DFT results

Crystal  Symmetry  Case  Theory  Volume [Å3/atom]  experimental value
ZrTiO4  C2  -  DFT-PBE  26.9  -
Nb3V3As2  R32  -  DFT (LDA)  14.4  -
RbCuTiN2  P-4m2  -  DFT-r2SCAN  16.7  -
rock-salt NbC  Fm-3m  -  rev-vdW-DF2  11.2  volume 11.16 Å³/atom (diffraction)
Pd3Cu3Sn2  R3m, #160  -  PET-OMat-S (machine-learned potential)  15.6  -
IrCu2Al6  P2/m, #10  at 4 GPa  PET-OMAD-S (machine-learned potential)  15.7  -
InGaAlSb3  P3m1, #156  -  DFT-PBE  32.6  -
ZnCd2S2Se  P3m1, #156  -  RPBE  26.2  -